Simulation summary

Experimentally, AlAs (F-43m) has a volume of 22.67 Å³/atom (diffraction). Calculations on rock-salt AlAs (space group Fm-3m) with PET-OMAD-S (machine-learned potential) yield a cell volume per atom of 18.0 Å³ per atom.

With r2SCAN, we obtain for TaVRu₂ (space group No. 123) a cell volume per atom of 14.6 Å³ per atom.

With PET-OMat-S (machine-learned potential), we obtain for GeC3 (space group Imm2) a cell volume per atom of 8.7 Å³ per atom.

When ZnTe (F-43m) is measured, the volume is 28.22 Å³/atom (diffraction). With rSCAN, we obtain for ZnTe (space group No. 216) a cell volume per atom of 28.6 Å³ per atom.

Experimentally, SbBr3 (P212121) has a volume of 34.39 Å³/atom (diffraction). With vdW-DF, we obtain for SbBr₃ (space group No. 12) a cell volume per atom of 38.6 Å³ per atom.

Calculations on SnGe₅C₆ (space group No. 157) with PBEsol yield a cell volume per atom of 12.5 Å³ per atom.

As measured, YAlO3 (P63/mmc) has a volume of 12.34 Å³/atom (diffraction). Calculations on YAlO3 (space group R-3c) with r2SCAN yield a cell volume per atom of 10.1 Å³ per atom.

With revPBE, we obtain for Zn4SeS3 (space group P-43m) a cell volume per atom of 21.5 Å³ per atom.

With PET-MAD-S 1.6 (machine-learned potential), we obtain for ordered Al₀.₃₇₅Ga₀.₆₂₅N (space group No. 119) a cell volume per atom of 11.0 Å³ per atom.

Calculations on Mo4S5SeTe2 (space group Cm) with LDA yield a cell volume per atom of 19.4 Å³ per atom.

With PET-OMat-S (machine-learned potential), we obtain for Ge₂Bi₂Te₅ (space group No. 8) a cell volume per atom of 34.2 Å³ per atom.

Calculations on ordered Cd₀.₂₅Mg₀.₇₅Se (space group No. 215) with PET-OMat-S (machine-learned potential) yield a cell volume per atom of 27.7 Å³ per atom.

Calculations on TeMoO₆ (space group No. 99) with PET-OMAD-S (machine-learned potential) yield a cell volume per atom of 14.3 Å³ per atom.

Calculations on Mg4S3Te (space group P3m1) with PET-OMat-S (machine-learned potential) yield a cell volume per atom of 25.6 Å³ per atom.

Calculations on ordered Ta₀.₅Nb₀.₅WSO₃ (space group No. 8) with PET-MAD-S 1.6 (machine-learned potential) yield a cell volume per atom of 13.1 Å³ per atom.

Calculations on ScInO3 (space group R3c) with LDA yield a cell volume per atom of 11.9 Å³ per atom.

Calculations on LaH3 (space group Fm-3m) with PBE yield a cell volume per atom of 10.8 Å³ per atom.

In experiments on HfRh3 (Pm-3m), the volume is 14.96 Å³/atom (diffraction). Calculations on HfRh₃ (space group No. 221) with PBE yield a cell volume per atom of 15.3 Å³ per atom.

With PBEsol, we obtain for KZnBi (space group No. 129) a cell volume per atom of 29.7 Å³ per atom.

With PBEsol, we obtain for CoCuAl (space group I4mm) a cell volume per atom of 11.5 Å³ per atom.

With PET-MAD-S 1.6 (machine-learned potential), we obtain for Zr2NbC3 (space group Immm) a cell volume per atom of 12.4 Å³ per atom.

With PBE, we obtain for La₄PN₃ (space group No. 221) a cell volume per atom of 21.2 Å³ per atom.

Calculations on TaMo₃ (space group No. 225) with EAM (force field) yield a cell volume per atom of 16.1 Å³ per atom.

Experiment gives K2NaAlF6 (Fm-3m) a volume of 13.36 Å³/atom (diffraction). With r2SCAN+D3(BJ)-ATM, we obtain for elpasolite K₂NaAlF₆ a cell volume per atom of 13.1 Å³ per atom.

With PBE, we obtain for ordered AlP₀.₆Sb₀.₄ (space group No. 5) a cell volume per atom of 24.1 Å³ per atom.

Calculations on GaSn (space group P63/mmc) with PET-OMat-S (machine-learned potential) yield a cell volume per atom of 25.0 Å³ per atom.

With PET-MAD-S 1.6 (machine-learned potential), we obtain for Mg6S4TeSe (space group P3) a cell volume per atom of 24.9 Å³ per atom.

With r2SCAN, we obtain for ordered Si₁.₅Sn₀.₅C (space group No. 156) a cell volume per atom of 15.8 Å³ per atom.

Experimentally, InN (P63mc) has a volume of 15.39 Å³/atom (diffraction). Calculations on wurtzite InN (space group P63mc) with PET-MAD-S 1.6 (machine-learned potential) yield a cell volume per atom of 15.5 Å³ per atom.

With r2SCAN, we obtain for InGa₂AlAs₃N (space group No. 8) a cell volume per atom of 20.7 Å³ per atom.

Calculations on Ti₃MoN₂ (space group No. 44) with PBEsol yield a cell volume per atom of 12.2 Å³ per atom.

Measurements on SbAsO5 (P212121) find a volume of 14.04 Å³/atom (diffraction). With SevenNet-l3i5 (machine-learned potential), we obtain for SbAsO₅ (space group No. 15) a cell volume per atom of 14.0 Å³ per atom.